| compound | symmetry | case | functional | V/N [Å³ per atom] | observed |
|---|---|---|---|---|---|
| Al5InN6 | Cm, #8 | uniaxial strain ∥ [100]: -1.5% | PBEsol | 11.1 | - |
| Ba3O9PbTa2 | P63/mmc, #194 | - | r²SCAN | 16.9 | - |
| GeSi14Sn | P-42m, #111 | uniaxial strain ∥ [100]: -4.5% | PBEsol | 20.6 | - |
| anti-NiAs-type NNb | - | - | PBEsol | 10.6 | volume = 10.55 Å³/atom (diffraction) |
| Ag3Sb | P-6m2, #187 | -2% (0001) biaxial strain | PBEsol | 18.8 | unstrained Ag3Sb (Pmm2): volume = 18.93 Å³/atom (diffraction) |
| Mg4Pb4S7Se | Cm, #8 | - | LDA | 26.1 | - |
| O4SiTi | F-43m, #216 | - | PET-MAD-S 1.6 (machine-learned potential) | 20.4 | - |
| AuHf2 | I4/mmm, #139 | +0.75% (001) biaxial strain | PBE | 20.7 | unstrained AuHf2 (I4/mmm): volume = 20.19 Å³/atom (diffraction) |
| O3TaZn | Pm-3m, #221 | - | PBEsol | 12.4 | - |
| AsMg2RbSe | I-4m2, #119 | -1% (001) biaxial strain | PET-OMAD-S+D3(BJ) (machine-learned potential) | 30.2 | - |
| AlAs3In3Sb | P3m1, #156 | - | PBEsol | 28.4 | - |
| AsBPTl | R3m, #160 | -3% (11-20) biaxial strain | PET-OMAD-S (machine-learned potential) | 19.1 | - |
| NZr | P63/mmc, #194 | -0.8% (0001) biaxial strain | PET-OMAD-S (machine-learned potential) | 11.6 | unstrained NZr (Fm-3m): volume = 11.99 Å³/atom (diffraction) |
| In5S2Te3 | I4/mmm, #139 | uniaxial strain ∥ [100]: -4.5% | PBEsol | 26.2 | - |
| HfPtSe3Te | P3m1, #156 | +1% (0001) biaxial strain | PBE+D3(BJ) | 23.9 | - |
| Pb2SSe | C2/m | - | PET-MAD-S 1.6 (machine-learned potential) | 28.1 | - |
| LiMg2Tl | Fm-3m | - | PBE | 21.5 | volume = 19.97 Å³/atom (diffraction) |
| Zr2Ta5C7 | C2/m | -0.8% uniaxial strain along [001] | MACE-MPA-0 (machine-learned potential) | 11.6 | - |
| AlAs2Ga | P3m1, #156 | P3m1 configuration, 17% heteroatomic pairs | PBEsol | 23.0 | - |
| SiSn | P3m1 | +2% biaxial strain in the (11-20) plane | MACE-MPA-0 (machine-learned potential) | 27.8 | - |
| Al3BN4 | P3m1, #156 | - | PBE | 9.5 | - |
| TaWMo | Fmm2 | -3% uniaxial strain along [100] | PBE | 16.4 | - |
| tetradymite-type Sb2SeTe2 | - | +1% (0001) biaxial strain | r²SCAN+rVV10 | 31.3 | unstrained Sb2SeTe2 (R-3m): volume = 30.32 Å³/atom (302 K, diffraction) |
| AlN3Sc2 | P-3m1, #164 | - | MACE-MPA-0 (machine-learned potential) | 10.5 | - |
| In5Ga3N8 | P-4 | +1% biaxial strain in the (001) plane | GFN1-xTB (tight binding) | 15.6 | - |
| O4TiW | Cmmm, #65 | uniaxial strain ∥ [001]: +0.5% | PBEsol | 10.8 | - |
| Al3In3N4P2 | P3m1, #156 | - | PBE+D3(BJ) | 15.3 | - |
| TiNbO4 | P-4m2 | - | SevenNet-0 (machine-learned potential) | 10.4 | - |
| BiSbSe3 | Cm, #8 | at 1.5 GPa | PBE+D3(BJ) | 25.6 | - |
| AlN | F-43m | -0.75% uniaxial strain along [111] | PBE | 10.6 | unstrained AlN (P63mc): volume = 10.43 Å³/atom (diffraction) |
| cotunnite-type BaI2 | - | - | PBE+D3(BJ) | 41.3 | volume = 42.18 Å³/atom (diffraction) |
| F3LiOV | P21, #4 | - | PBE+U | 12.5 | - |